Simulation summary

Formula  Space group  System  experiment  Method  Remark  Result
LaTiNO₂  I2₁2₁2₁, no. 24  (001) plane strained biaxially by +3%  -  PBE0  -  calculated band-gap energy 3.0 eV
C₂H₁₂N₁₂O₄  C2/c, no. 15  -  volume 9.21 Å³/atom (173 K, diffraction)  PET-MAD-S 1.6+D3(BJ) (machine-learned potential)  -  atomic volume 9 Å^3/atom
La₆PAs₅  C2/m, no. 12  -  -  DFT (PBEsol)  -  E_form -1.5 eV atom⁻¹
MgZrCo₂  Fm3̄m, no. 225  (110) plane strained biaxially by +4.5%, remaining dimensions unchanged  -  EAM (force field)  -  energy relative to the unstrained structure 54.85 meV atom⁻¹; average in-plane normal stress (+ tensile, − compressive) 10.81 GPa
ordered Cd₀.₇₅Hg₀.₂₅Te  R3m, no. 160  -  -  Stillinger-Weber (force field)  -  atomic volume 34 Å^3/atom
CuAgSn  R3̄m, no. 166  -  -  r2SCAN meta-GGA  -  E_form 0.1 eV atom⁻¹
gallium nitride  P4₂/mnm, no. 136  -  GaN (phase not stated): hole mass 0.6 m_e (4 K)  DFT-LDA  -  hole conductivity effective mass (directional harmonic mean) 0.810 mₑ
HfNi₄Zn₂Ge  P4/mmm, no. 123  -  -  MACE-MPA-0 (machine-learned potential)  doubtful: it relaxed to a cell whose proportions differ from the given one's by over 8%  bulk modulus B0 147 GPa
NaMnAsO4  I-4  spins up-up-down  -  DFT (PBEsol)  -  ⟨dNN⟩ 1.849 Å
KNaMnCl6  P312  -  -  DFT (PBEsol)  -  atomic volume 28 Å^3/atom
Ta2ZrS2Se4  P3m1  -  -  r2SCAN+D3(BJ)  -  atomic volume 23 Å^3/atom
Al5Te6  C2/m  -  -  DFT-LDA  -  mean density of states in a window of roughly ±0.4 eV centred on EF 0.275 states/eV per atom
BaSrZrTaO₆  P4₂/mmc, no. 131  -  -  GAM  -  mean density of states in a window of roughly ±0.4 eV centred on EF 0.207 states/eV per atom
B2 CoGa  Pm-3m  +1.2% uniaxial strain along [001]  -  HSE06 hybrid DFT  -  calculated band-gap energy 0.0 eV
Cr₃Rh₁₃  Amm2, no. 38  pressurized to 8 GPa  -  DFT (PBEsol)  doubtful  net magnetization 0.1 μ_B/atom
Cu2ZnGeS4  Ama2  -3% biaxial strain in the (001) plane  unstrained Cu2ZnGeS4 (phase not stated): refractive index 2.65 (at 886 nm, at photon energy 1.4 eV)  M06  doubtful: the result may owe much to the strain of another method's geometry  strong-absorption edge at α = 10 × 10⁴ cm⁻¹ 2.948 eV; R at 589 nm 22.66 %; n(589 nm) 2.817; 589 nm extinction coefficient 0.001; n(193 nm) 2.732; 193 nm extinction coefficient 1.231
TiRu₄Ge₃  I4/mmm, no. 139  -  -  DFT-LDA  -  mean density of states in a window of roughly ±0.2 eV centred on EF 0.145 states/eV per atom
CsMg₃ZnSbAs₂  Pmm2, no. 25  -  -  TASK  -  conduction-band effective mass 0.25 mₑ
Sr₂Cu₂CdGe₃  Amm2, no. 38  -  -  optB88-vdW  -  mean density of states in a window of roughly ±0.2 eV centred on EF 0.507 states/eV per atom
Lu₃O  P6₃/mcm, no. 193  (101̄0) plane strained biaxially by +0.8%  -  r2SCAN meta-GGA  -  mean density of states in a window of roughly ±0.2 eV centred on EF 0.832 states/eV per atom; energy relative to the unstrained structure 1.224 meV atom⁻¹; average in-plane normal stress (+ tensile, − compressive) 1.154 GPa
MnCo₃Pt₂Ni₂  P4̄m2, no. 115  pressurized to 12 GPa  -  DFT (PBEsol)  -  mean density of states in a window of roughly ±0.2 eV centred on EF 1.163 states/eV per atom; spin polarisation of the electronic states near the Fermi level -7.60 %; highest spin magnetic moment among all atomic sites 2.962 Bohr magnetons
Zr₃Bi₂Sb  Cmcm, no. 63  -  -  PET-OMAD-S (machine-learned potential)  -  bulk modulus B0 93 GPa
LiAlSnSe4  I-4  -  -  r2SCAN meta-GGA  -  atomic volume 27 Å^3/atom
ordered Mg₀.₂Zn₀.₈Se₀.₄Te₀.₆  R3m, no. 160  under uniaxial strain of -1% in the [112̄0] direction  -  HSE06 hybrid DFT  -  calculated minimum direct band gap 1.573 eV
InGa₂Sb₃As₆  P3m1, no. 156  -  -  HSE06+D3(BJ)  -  mean density of states in a window of roughly ±0.4 eV centred on EF 0.253 states/eV per atom
dicobalt germanide  Pnma, no. 62  non-spin-polarized  Co2Ge (hexagonal, P63/mmc): band gap 0 eV (metallic, no gap)  HSE06 hybrid DFT  -  calculated band-gap energy 0.0 eV
CuFeBr₂I₂  P1, no. 1  (010) plane strained biaxially by +1%  -  SCAN0  -  highest spin magnetic moment among all atomic sites 3.978 Bohr magnetons
BiY₂FeO₆  R3, no. 146  -  -  r2SCAN meta-GGA  not the ground state  hole conductivity effective mass (directional harmonic mean) 1.702 mₑ; Hill shear modulus 49.51 GPa; Young's modulus (Voigt–Reuss–Hill average) 132.7 GPa; elastic stiffness constant C11 250.7 GPa; elastic stiffness constant C12 138.5 GPa; elastic stiffness constant C13 102.7 GPa
UPdSn  P6/mmm  -  -  r2SCAN meta-GGA  -  polycrystalline transverse sound velocity 2.051 km s⁻¹; Debye temperature (elastic) 249.3 K
PbSbNO₂  P4/mmm, no. 123  -  -  CHGNet 0.3.0 (machine-learned potential)  -  bulk modulus B0 163 GPa
Sb4O3  R-3m  -  -  rev-vdW-DF2  -  E_form -0.6 eV atom⁻¹
NiZn2In  P63/mmc  on the lattice of NiZn2Al  -  OFR2  -  mean density of states in a window of roughly ±0.2 eV centred on EF 0.236 states/eV per atom